First-principles data

DFT-PBEsol gives the (010) surface plane of monoclinic Ag2CdSiSeTe3 [Cm, No. 8] (13.1 Å film) an electron affinity χ of 4.43 eV.

DFT-r2SCAN gives the (10-10) surface plane of rhombohedral ordered Ta1.5Nb1.5Pt [R32, No. 155] (8.4 Å film) an avg. NN distance rNN of 2.652 Å, an extent of the slab's atomic coordinates along the surface normal of 7.049 Å and a smallest interatomic separation of 2.584 Å.

DFT-HSE06 predicts that the (001) surface of NiTi [P21/m] (9.3 Å film) (remark: doubtful: it includes the strain energy of another functional's geometry) has a surface energy per unit area of 1.89 J m-2.

DFT-PBEsol predicts that a neutral missing Sn atom (4-fold site) in orthorhombic TiSn2 [Fddd, No. 70] (36-atom cell, Ti-rich) has a formation enthalpy of 1.89 eV.

DFT (LDA) predicts that K4TlInCl6 [C2/m] has an electron effective mass m* of 0.59 m0.

rSCAN predicts that orthorhombic CSn3 [Pmmn, No. 59] (remark: doubtful: it includes the strain energy of another functional's geometry) has a formation energy of 0.62 eV atom⁻¹.

PBE0 gives monoclinic InGa7PSb7 [Cm, No. 8] a calculated largest energy gap near the Fermi level of 1.376 eV and a calculated energy gap between occupied and unoccupied states of 1.376 eV.

DFT-r2SCAN gives URhIn [P-62m] a magnetization M of 0.76 Bohr magnetons per atom.

vdW-DF-C09 gives triclinic Y3Ge2Si2 [P-1, No. 2] a N(E) within ~0.4 eV of EF of 0.422 states/eV per atom.

DFT (LDA) predicts that a neutral missing Ge atom in trigonal La3AgAl3Ge2 [P31m, No. 157] (27-atom cell, from the pure elements) (remark: doubtful: it includes the strain energy of another functional's geometry) has a formation enthalpy of 2.03 eV.

DFT-HSE06 gives monoclinic FeCu4Se3S [Cm, No. 8] a calculated electronic band gap of 0.00 eV.

LAK gives Sb substituting for Sn in Pd7Sn [Fm-3m] (1 in 4) a N(E) within ~0.4 eV of EF of 1.042 states/eV per atom.

HISS predicts that cubic Hf3Zn3N [Fd-3m, No. 227] has a N(E) within ~0.4 eV of EF of 0.458 states/eV per atom.

DFT-PBEsol gives Ti3FeRh2 [P4/mmm] (remark: without LO-TO splitting) a highest optical phonon frequency at Γ of 307 cm⁻¹.

DFT-r2SCAN gives the (100) surface plane of tetragonal ScRuPtSn [I-4m2, No. 119] (10.7 Å film) an avg. NN distance rNN of 2.715 Å, an extent of the slab's atomic coordinates along the surface normal of 9.168 Å and a smallest interatomic separation of 2.581 Å.

DFT-PBEsol gives Nb5V [C2/m] a θD from elastic constants of 239.4 K.

DFT (LDA) gives a substitutional Pt impurity at the Ta site (site 1 of 2) in 6R-tantalum disulfide [R3m, No. 160] (1 in 8) (remark: doubtful: it includes the strain energy of another functional's geometry) a substitution energy E_sub of 3.01 eV.

DFT-HSE06 gives monoclinic ordered In0.75Al0.25Sb [C2/m, No. 12] a N(E) within ~0.2 eV of EF of 0.509 states/eV per atom.

DFT-r2SCAN gives tetragonal NbVCrCo [I4/mmm, No. 139] (remark: doubtful) a longitudinal sound velocity vl (polycrystalline) of 5.692 km/s, a transverse wave speed cT in a polycrystalline solid of 2.764 km/s and a θD from elastic constants of 387.6 K.

DFT-r2SCAN gives the (100) surface plane of tetragonal Ta2Mo [P4/nmm, No. 129] (8.0 Å film) an avg. NN distance rNN of 2.708 Å, an extent of the slab's atomic coordinates along the surface normal of 6.200 Å and a smallest interatomic separation of 2.649 Å.

r2SCAN+SOC predicts that chalcopyrite AgGaS2 [I-42d] has a calculated largest energy gap near the Fermi level of 1.536 eV and a calculated energy gap between occupied and unoccupied states of 1.536 eV. Experimentally, it has a band gap of 2.7 eV (chalcopyrite, 298 K).

DFT-r2SCAN predicts that the (11-20) surface plane of trigonal CsRhSe2 [P-3m1, No. 164] (11.6 Å film) has a surface energy per unit area of 0.45 J m-2.

DFT-r2SCAN predicts that a neutral Li interstitial in CoBiAsO5 [P-1] (32-atom cell) has a maximum host-atom displacement of 0.285 Å.

GAM predicts that monoclinic SrMgZnCuSi2 [C2/m, No. 12] (remark: doubtful: it includes the strain energy of another functional's geometry) has a mixing energy relative to SrMgZn2Si2 and SrMgCu2Si2 in the P-3m1 structure of 4.009 meV atom⁻¹.

PET-OMAD-S (machine-learned potential) gives monoclinic Ga2Al2B2As5P [C2, No. 5] a longitudinal sound velocity vl (polycrystalline) of 5.758 km/s, a transverse wave speed cT in a polycrystalline solid of 3.276 km/s and a θD from elastic constants of 406.1 K.

DFT (LDA) predicts that hexagonal tantalum disilicide has a N(E) within ~0.4 eV of EF of 0.298 states/eV per atom.

DFT-HSE06 gives monoclinic FeCoPd2Mn2Ni2 [P2/m, No. 10] a calculated electronic band gap of 0.00 eV.

PET-MAD-S 1.6 (machine-learned potential) predicts that BaAg2Sn2 [Fmmm] has a cell volume per atom of 27.2 Å³/atom. In experiments on BaAg2Sn2 (I4/mmm), the volume is 26.26 Å³/atom (diffraction).

DFT-r2SCAN gives a substitutional Nb impurity at the Zr site (16-fold site) in monoclinic ZrCuAl2 [C2/m, No. 12] (1 in 9) a unit-cell parameter a of 9.114 Å, a b of 5.263 Å, a c of 8.491 Å, an average of the 16 shortest interatomic distances from the doping site of 3.054 Å and a relative variation of the volume per atom of -1.020 %.

r2SCAN+SOC gives monoclinic Ag8Zn2Ga [C2/m, No. 12] a N(E) within ~0.4 eV of EF of 0.262 states/eV per atom.

r2SCAN+rVV10 predicts that a substitutional B impurity at the P site (9-fold site) in hexagonal Mn3Ru3ZnP4 [P-6m2, No. 187] (1 in 12) has a N(E) within ~0.4 eV of EF of 0.384 states/eV per atom, a degree of spin polarisation around EF of -7.52 %, a M_tot per cell of 28.56 μ_B and a largest local magnetic moment (spin contribution) of 3.275 μ_B.

DFT-HSE06 predicts that tetragonal Au5Ag4Zn [P4/mmm, No. 123] (remark: doubtful: it includes the strain energy of another functional's geometry) has a formation energy of -0.10 eV atom⁻¹.